Computed values

At the HSE06 level, layered antiperovskite Na4OI2 shows an enthalpy of formation of -1.38 eV atom⁻¹.
At the LDA level, MgCa7C16 [Fmmm, #69] shows a computed band-gap energy of 1.77 eV.
According to PBEsol+SOC, Rh9TaNp2 [P-3m1, #164] has a DOS near EF (about ±0.4 eV) of 1.506 states/eV per atom, a highest spin moment of any atom of 1.629 Bohr magnetons, a largest orbital moment magnitude on any atom of 1.808 Bohr magnetons and a ΔE_mix vs. Pm-3m NpRh3 and Pm-3m TaRh3 of 12.70 meV/atom.
According to PBEsol, CoFe3Mn [Imm2, #44] (remark: doubtful) has a net magnetic moment μ of 0.12 μB per atom.
At the PBEsol level, a neutral Nb interstitial in NbTaSc2O8 [P2, #3] (24-atom cell, from the pure elements) shows a formation energy of 3.40 eV.
According to r²SCAN, a (100) surface slab of Cu2Ba2O3 (about 13 Å thick (on the ordered crystal's own axes), with Pb for the outermost Ba) has an electron affinity of 3.11 eV.
According to HSE06, SnCo2Mn [Fm-3m, #225] has a DOS near EF (about ±0.4 eV) of 0.533 states/eV per atom, a spin polarisation of the electronic states near the Fermi level of -58.07 % and a highest spin moment of any atom of 4.102 Bohr magnetons. Experiment gives it an ordered moment of 3.6 μB (L2_1, for Mn).
At the BLYP level, a (110)-oriented surface of CuAu2Sc3 [P4/mmm, #123] (4.7 Å film) shows a DOS near EF (about ±0.2 eV) of 0.962 states/eV per atom.
At the PBEsol level, La5Bi4Sb [Immm] shows a DOS near EF (about ±0.4 eV) of 0.222 states/eV per atom.
At the r²SCAN level, a (10-10)-oriented surface of Nb6CN2 [P-31m, #162] (4.6 Å film) shows an electron work function of 3.40 eV.
According to SOGGA, a neutral H interstitial defect in SnZr5Sb2 [C2/c, #15] (32-atom cell) has a DOS near EF (about ±0.4 eV) of 0.766 states/eV per atom.
According to HSE06+D3(BJ), a neutral S-on-Sn antisite defect (site 3 of 3) in Sn3HfS6Se2 [P3m1, #156] (36-atom cell) has a computed widest band gap in the vicinity of the Fermi level of 1.167 eV and a computed gap between the highest occupied and lowest unoccupied levels of 1.167 eV.
At the r²SCAN+D3(BJ) level, a sheet of Zr2TiTe6 [C2/m] (1 layer) shows an electron work function of 4.95 eV.
According to HSE12, a (010)-oriented surface of Ga2PAs [P2_1/m, #11] (9.8 Å film) has a computed smallest direct gap of 1.761 eV. As measured, GaP0.5As0.5 (alloy, F-43m) has a smallest direct gap of 2.04 eV (polycrystal, 1e+17 carriers per cm³, 300 K, electroreflectance).
At the PBEsol level, a neutral O interstitial in Pb2LuSbO6 [C2/m, #12] (30-atom cell, from the pure elements) (remark: doubtful: the cell's symmetry or starting geometry may have kept it from a lower structure) shows a formation energy of 2.74 eV.
At the HSE06 level, a neutral Al-on-Ni antisite defect (site 1 of 2) in Al6CuAgNi2 [P3m1, #156] (40-atom cell) shows a DOS near EF (about ±0.4 eV) of 0.202 states/eV per atom.
According to PBEsol, a (100) film of Sc3PdO (about 9 Å thick (on the ordered crystal's own axes), with In for the outermost Sc) has a mean nearest-neighbor separation of 2.314 angstrom, a thickness between the outermost atoms of 8.461 angstrom and a nearest-neighbor distance between a substituted site and the rest of the film of 2.702 angstrom.
According to HSEsol+SOC, a (100)-oriented surface of MgRbSb [P4/nmm, #129] (7.3 Å film) has an IP of 3.77 eV.
According to PBEsol, In replacing Cd (site 2 of 5) in Zn3Cd5S8 [P3m1, #156] (1 in 15) has a substitution energy of 0.93 eV.
At the WC level, a neutral vacant O site (next to 2 Ge and 1 Si) in SiGeO4 [Cmmm, #65] (24-atom cell, from the pure elements) (remark: doubtful: it includes the strain energy of another functional's geometry) shows a formation energy of 4.62 eV.
According to PBEsol, a (11-20)-oriented surface of CrLaAs2 [R-3m, #166] (6.0 Å film) has an E_surf of 1.20 J/m2.
According to r²SCAN, TaYO4 [I4_1md, #109] has an enthalpy of formation of -3.49 eV atom⁻¹. Experiment gives TaYO4 (M' monoclinic, P2/c) a formation enthalpy of -2067 kJ/mol (powder, 298 K, oxide melt solution calorimetry with literature oxide enthalpies).
At the LDA level, a neutral Zn vacancy (site 1 of 3) in CdHg2Zn3Te6 [Cm] (36-atom cell, from the pure elements) (remark: doubtful: it includes the strain energy of another functional's geometry) shows a formation energy of 2.29 eV.
According to vdW-DF-C09, CdGeP2 chalcopyrite has a computed widest band gap in the vicinity of the Fermi level of 0.841 eV and a computed gap between the highest occupied and lowest unoccupied levels of 0.841 eV. Measurements on it find a band gap of 1.8 eV.
At the HSE06 level, Sn substituting for Al in AgCdAlTe3 [Cm] (1 in 6) (remark: doubtful: a missing or small moment may come from starting with too little spin, or none) shows a computed gap between the highest occupied and lowest unoccupied levels of 0.000 eV.
At the r²SCAN level, a (100)-oriented surface of TaSnO3 [C2, #5] (5.2 Å film) shows an IP of 5.73 eV.
At the r²SCAN level, Ag2SnGeSi2P6 [P1] shows a bulk modulus of 81 GPa.
At the PBEsol level, a (101)-oriented surface of Ga2AgPt2 [P4/mbm, #127] (10.5 Å film) shows a DOS near EF (about ±0.2 eV) of 0.338 states/eV per atom.
At the rVV10 level, Mg5Se4Te [I-4m2, #119] shows a bulk modulus of 43 GPa.
According to SevenNet-l3i5 (machine-learned potential), Nb substituting for Ti (site 1 of 2) in Ti2Ir2Co2GaAl [P-4m2] (1 in 8) has a substitution energy of 1.14 eV.
At the HSE06 level, Ga substituting for Sn in PtAu2Sn3 [R-3c] (1 in 12) shows a substitution energy of -0.03 eV.
At the PBEsol level, the (001) surface of ZrSnO4 [C2/c] (7.6 Å film) shows an electron affinity of 4.05 eV.